Simulation summary

[WC] Mg6LaSc (space group P4/mmm): calculated bandgap energy = 0.00 eV
[HSE06 hybrid DFT] NbCuNi intermetallic (space group Pma2): calculated bandgap energy = 0.00 eV
[HSE06 hybrid DFT] iron aluminum oxide (Fe₆Al₂O) (space group Fm3̄m), ferromagnetic alignment: calculated bandgap energy = 0.00 eV
[SOGGA] barium oxide (BaO) (space group P6₃mc): calculated bandgap energy = 2.24 eV [experimental value: BaO (NaCl structure, Fm-3m): band gap 3.98 eV (2 K, direct, at X)]
[r²SCAN+D3(BJ)] Po₃AsP (space group P2/c): calculated bandgap energy = 0.00 eV
[HSE06+D3] silver gold aluminum oxide (AgAuAl₂O₄) (space group C2) (remark: doubtful: it relaxed to a cell whose proportions differ from the given one's by over 8%): calculated bandgap energy = 3.12 eV
[TASK] δ-SnAu: calculated bandgap energy = 0.00 eV [experimental value: band gap 0 eV (B8_1, a metal, no gap)]
[BEEF-vdW] V₂MoSn intermetallic (space group Ama2), -1.5% (010) biaxial strain: calculated bandgap energy = 0.00 eV
[HISS] copper nickel oxide (CuNiO₂) (space group I4₁22), +1% (100) biaxial strain: calculated bandgap energy = 0.00 eV [experimental value: CuNiO2 (phase not stated): band gap 2.4 eV (sol-gel film on p-Si)]
[HSE12s] CoRhAg₁₄ intermetallic (space group Cmmm): calculated bandgap energy = 0.00 eV
[HSE06 hybrid DFT] HgNa₂SiSe₃Te (space group Cm): calculated bandgap energy = 1.42 eV
[optB88-vdW] La6As2SbBi3 (space group C2/m), +2% biaxial strain in the (010) plane: calculated bandgap energy = 0.00 eV
[HSE06+D3(BJ)] Pt₃Sn₂S₅Se₅ (space group P3m1), at a pressure of 2 GPa: calculated bandgap energy = 0.46 eV
[DFT (PBEsol)] zirconium niobium nitride (ZrNb₄N₅) (space group C2/m): calculated bandgap energy = 0.00 eV
[r2SCAN meta-GGA] BaCdAsF (space group P4/nmm), on the lattice of BaCdSbF: calculated bandgap energy = 1.09 eV
[r²SCAN+D3(BJ)] Ba2MgAs2 (space group Cmc21): calculated bandgap energy = 1.21 eV
[DFT-LDA] manganese cobalt hafnium silicide (MnCoHfSi₂) (space group I4̄m2): calculated bandgap energy = 0.00 eV
[HSE06 hybrid DFT] FeMn₅ intermetallic (space group P4/mmm): calculated bandgap energy = 0.00 eV
[HSE06 hybrid DFT] NiPdZn₁₀ intermetallic (space group Imm2), +2.25% uniaxial deformation along [010], cell otherwise fixed: calculated bandgap energy = 0.00 eV
[HSE06 hybrid DFT] titanium hafnium tantalum selenide (TiHfTaSe₆) (space group P3m1): calculated bandgap energy = 0.00 eV
[r2SCAN meta-GGA] SrPbZnSb2 (space group Cmc21): calculated bandgap energy = 0.00 eV
[TASK] ordered Cs₀.₅K₀.₂₅Rb₀.₂₅Mg₀.₅Cd₀.₅Sb (space group Fmm2), under uniaxial strain of -1.2% in the [100] direction: calculated bandgap energy = 1.29 eV
[CAM-B3LYP] AsF4 (space group P1): calculated bandgap energy = 9.66 eV
[TM] In2TiF6 (space group P-3m1), +2.4% uniaxial strain along [1-100]: calculated bandgap energy = 2.89 eV
[HSE06+D3(BJ)] TaPt3Se8 (space group C2/m), at 8 GPa: calculated bandgap energy = 0.00 eV
[HSE06 hybrid DFT] sodium calcium lutetium hydride (NaCaLuH₆) (space group P6̄), -0.8% (112̄0) biaxial strain: calculated bandgap energy = 4.24 eV
[HSE06 hybrid DFT] Ge3Se (space group Cmcm): calculated bandgap energy = 0.00 eV
[r2SCAN meta-GGA] titanium indium silicide (Ti₂InSi) (space group P4/mmm), same cell size and shape as Ti₂InGa: calculated bandgap energy = 0.00 eV
[PBEsol+DMFT] chromium silicide (CrSi) (space group P2₁/c): calculated bandgap energy = 0.00 eV [experimental value: CrSi (P213): band gap 0 eV (metallic, no gap)]
[RS-DDH] wolframite-type GaTaO4 (space group P2/c): calculated bandgap energy = 5.41 eV [experimental value: band gap 4.61 eV (powder, diffuse reflectance)]
[optB88-vdW] sodium indium phosphide (NaInP) (space group P1̄): calculated bandgap energy = 0.33 eV
[r²SCAN0+SOC] BAlAs₂ (space group P3m1): calculated bandgap energy = 1.43 eV